DFT results

Q: What does r2SCAN give for Zn3Cd2S3Se2 (R3m, #160) (uniaxially strained by +1.6% along [0001])?
A: The calculated minimum direct band gap is 1.656 eV.

Task: estimate the PBEsol result for Hf2Si6C7Ge (R3m).
Answer: volume per atom 12.6 Å^3/atom

In the lab, C18H12N6NiS4 (P-1) shows a volume of 12.39 Å³/atom (15 K, diffraction).
Task: estimate the LDA result for C18H12N6NiS4 (P-1).
Answer: volume per atom 11.3 Å^3/atom

Q: What does PET-OMAD-S (machine-learned potential) give for Al5As4Sb (I-4, #82)?
A: The single-crystal elastic constant C44 is 46.26 GPa, the polycrystalline Poisson's ratio ν (Hill average) is 0.264, the H_V (empirical estimate) is 5.319 GPa, the speed of sound (longitudinal, polycrystalline) is 5.346 km s⁻¹, the polycrystalline transverse sound velocity is 3.026 km s⁻¹ and the Θ_D (elastic) is 347.3 K.

Task: estimate the rev-vdW-DF2 result for Pb3Sb2O8 (C2/m, #12) (-1.5% equibiaxial strain in (001)).
Answer: m_h* (harmonic average over directions) 1.517 m0, strain energy per atom 1.548 meV/atom and mean in-plane stress σ_∥ (positive = tensile) -0.867 GPa

Q: What does DD-RSH-CAM give for the cobalt chloride CoCl3 (P-31m, #162)?
A: The calculated bandgap is 4.40 eV.

Task: estimate the r2SCAN result for the Mg-Zr-Ir-Co compound MgZrIrCo (F-43m, #216).
Answer: volume per atom 15.5 Å^3/atom

Task: estimate the DSH result for C2H8FN4O4P (Cc, #9).
Answer: calculated bandgap 9.43 eV